crystal; space group; case; measured; theory; remark; result
Ba3SnTa2O9; P63/mmc; -; -; r²SCAN; doubtful; effective mass of electrons 1.20 m_0
Pt₄S₅Te₂Se; -; nanosheet; -; r²SCAN; doubtful; E_vac − E_CBM 4.18 eV
orthorhombic ordered Zr₀.₂₅Ti₀.₇₅Si; Pmmm, no. 47; -; -; TPSS; doubtful: it includes the strain energy of another functional's geometry; ΔEf -0.57 eV atom⁻¹
rhombohedral ordered Sc₀.₈In₀.₂N; R3̄m, no. 166; +2% biaxial strain in the (0001) plane; -; PET-OMat-S (machine-learned potential); -; "E_strained − E_unstrained 12.32 meV atom⁻¹; ⟨σ∥⟩ (tension positive) 8.127 GPa"
tetragonal Sr₂MgWO₆; I4/m, no. 87; -1.2% biaxial strain in the (001) plane; -; SevenNet-0 (machine-learned potential); -; volume 12.7 Å^3/atom
cubic MgTe; F4̄3m, no. 216; -; -; PBE+D3(BJ); -; "mean electronic dielectric constant ε∞ 5.565; static refractive index n(0) averaged over directions 2.359; ne − no 0.000"
spinel GeFe₂O₄; -; +1.5% biaxial strain in the (111) plane; GeFe2O4 (Fd-3m): ordered moment = 4.05 μB (for Fe, the largest amplitude of a modulated moment, at 1.8 K, by neutron diffraction, on a powder); GGA-PBE; -; "density of states N(E) averaged over approximately EF ± 0.4 eV 0.463 states/eV per atom; spin polarization P close to the Fermi level -98.98 %; max. atomic spin moment ms 3.584 μ_B"
orthorhombic LiSr₂Ge₃; Pnnm, no. 58; -1% uniaxial strain along [010]; -; GGA-PBEsol; -; "maximum distance from Li to its first-shell neighbors 2.896 Å; average transverse strain 0.180 %"
purple plague (AuAl2); Fm-3m; -; band gap = 0 eV (a metal, no gap); PBEsol+D3(BJ); -; calculated energy gap 0.00 eV
tetragonal CuSnO₂; P4mm, no. 99; -; -; PBE+D3(BJ); -; volume 15.4 Å^3/atom
Cd2CoReO6; P21/c; -; -; r²SCAN; -; magnetization M 0.20 μB per atom
tetragonal ordered CdS₀.₅Se₀.₅; P4̄m2, no. 115; -2% uniaxial strain along [100]; -; PBEsol+D3; without LO-TO splitting; highest Γ-point phonon frequency 272 1/cm
Ge2P2Te; -; sheet, +1.2% biaxial strain in its plane; -; LDA; -; "E_strained − E_unstrained 3.490 meV atom⁻¹; average in-plane stress (tensile positive) 1.940 N/m"
orthorhombic CsNbO₃; Amm2, no. 38; -; -; GGA-PBE; -; "density 4.702 g/cm3; mean NN distance 2.092 Å; a 3.654 Å; unit cell dimension b 7.216 Å; unit cell dimension c 7.336 Å; avg. NN distance at the Cs site (12 neighbors) 3.319 Å"
cubic SrZrO3; Pm-3m; at 5 GPa, started as Pmmm; -; SCAN; doubtful: it includes the strain energy of another functional's geometry; ΔH relative to Pm3̄m 0.01 meV atom⁻¹
tetragonal Ga₅N₄Sb; I4̄m2, no. 119; -; -; PET-OMAD-S (machine-learned potential); without LO-TO splitting; highest Γ-point phonon frequency 678 1/cm
monoclinic InAlB₂Sb₄; Cm, no. 8; -1% biaxial strain in the (001) plane; -; GGA-PBEsol; -; volume 24.2 Å^3/atom
tetragonal K₂TaNbO₆; P4/mmm, no. 123; -; -; r2SCAN+rVV10; -; volume 12.8 Å^3/atom
rhombohedral ZnBi₂SnO₆; R3, no. 146; +1% uniaxial strain along [11-20]; -; GGA-PBEsol; -; volume 13.4 Å^3/atom
tetragonal ordered Ge₀.₅Si₀.₅S₂; I4̄, no. 82; +3.6% uniaxial strain along [110], other dimensions held; -; GGA-PBE; -; effective mass of electrons 1.36 m_0
HfTa2NbC4; R3m; -; -; rVV10; -; density of states N(E) averaged over approximately EF ± 0.2 eV 0.289 states/eV per atom
orthorhombic Mg₅Hg₂SeTe₆; Imm2, no. 44; -; -; PET-MAD-S 1.6+D3(BJ) (machine-learned potential); -; lowest q = 0 optical phonon frequency ν_opt (minus sign if imaginary) 18.32 1/cm
WGe2; I4/mmm; -; -; LDA (VWN); -; "density of states N(E) averaged over approximately EF ± 0.2 eV 0.288 states/eV per atom; Fermi velocity averaged over the Fermi surface 4.694 10⁵ m/s"
hcp Cu; -; +1% biaxial strain in the (0001) plane; unstrained Cu (Fm-3m): volume = 11.79 Å³/atom (293 K, diffraction); GGA-PBE; -; volume 12.0 Å^3/atom